Calculated properties

PET-OMat-S (machine-learned potential) gives trigonal calcium iridium platinum oxide (CaIrPtO6) [P312] a lowest optical phonon frequency at Γ (imaginary shown as negative) of 158.7 1/cm.
hybrid DFT (HSE06) predicts that InAl5As3Sb3 [P3m1] (-1% biaxial strain in the (11-20) plane) has a lowest optical phonon frequency at Γ (imaginary shown as negative) of 34.65 1/cm.
DFT (PBEsol) gives ZrS2 [I4/m] a lowest optical phonon frequency at Γ (imaginary shown as negative) of 58.83 1/cm, a direction-averaged lattice contribution to the thermal conductivity at room temperature of 2.987 W/mK, a phonon thermal conductivity κph in the plane normal to c at room temperature of 1.835 W/mK, a κL along the c axis at room temperature of 5.291 W/mK and a directionally averaged lattice thermal conductivity at room temperature without isotope scattering of 3.005 W/mK. Experiment gives ZrS2 (P-3m1) a thermal conductivity of 2.22 W/(m K).
hybrid DFT (HSE06) gives tetragonal lead tin sulfide (Pb3SnS4) [P4/mmm] a lowest optical phonon frequency at Γ (imaginary shown as negative) of -103.6 1/cm.
PET-OMat-S (machine-learned potential) gives orthorhombic Cd1 Cu2 S2 Si1 Te2 [Fmm2] a lowest optical phonon frequency at Γ (imaginary shown as negative) of 35.71 1/cm, a direction-averaged lattice contribution to the thermal conductivity at room temperature of 1.725 W/mK and a directionally averaged lattice thermal conductivity at room temperature without isotope scattering of 1.742 W/mK.
PET-OMAD-S (machine-learned potential) predicts that monoclinic Bi1 In2 Sb1 Se4 [P2/m] has a lowest optical phonon frequency at Γ (imaginary shown as negative) of 40.96 1/cm.
rev-vdW-DF2 predicts that trigonal Pt3 S2 Se4 [P3m1] has a lowest optical phonon frequency at Γ (imaginary shown as negative) of 35.42 1/cm.
DFT (PBEsol) gives monoclinic As1 Ga1 In2 P2 [Cm] a lowest optical phonon frequency at Γ (imaginary shown as negative) of 35.48 1/cm.
DFT (PBEsol) gives Pd3CuZn2 [P4/mmm] a lowest optical phonon frequency at Γ (imaginary shown as negative) of 102.7 1/cm.
DFT (PBEsol) gives GaAl2N3 [Imm2] (+0.75% uniaxial strain along [001]) a lowest optical phonon frequency at Γ (imaginary shown as negative) of 209.3 1/cm, a one-third of the trace of the high-frequency dielectric tensor of 4.992 and an isotropically averaged refractive index n(λ → ∞) of 2.234. Experimentally, GaAl2N3 (alloy, P63mc) has a refractive index of 2.174 (film, in the basal plane, prism coupling at 632.8 nm).
DFT (r2SCAN) predicts that BaHBrCl [Pm] has a lowest optical phonon frequency at Γ (imaginary shown as negative) of 46.73 1/cm, a one-third of the trace of the high-frequency dielectric tensor of 2.988 and an isotropically averaged refractive index n(λ → ∞) of 1.729.
SevenNet-l3i5 (machine-learned potential) predicts that tetragonal As4 Mg2 Pb1 Si1 [I-4] has a lowest optical phonon frequency at Γ (imaginary shown as negative) of 54.38 1/cm.
PET-OMAD-S (machine-learned potential) gives tetragonal C1 Ge2 Hf3 Pt3 [I-4m2] a lowest optical phonon frequency at Γ (imaginary shown as negative) of 31.78 1/cm.
DFT (PBEsol) predicts that monoclinic Pd-Cu compound PdCu2 [C2/m] (+1.2% strain applied along the [100] axis) has a lowest optical phonon frequency at Γ (imaginary shown as negative) of 110.1 1/cm.
DFT (PBEsol) predicts that hexagonal Ge2 Ni3 Ru3 Si1 [P-62m] has a lowest optical phonon frequency at Γ (imaginary shown as negative) of 140.5 1/cm.
hybrid DFT (HSE06) gives RbSnH [P21/m] (on the lattice of KSnH) a lowest optical phonon frequency at Γ (imaginary shown as negative) of 64.87 1/cm.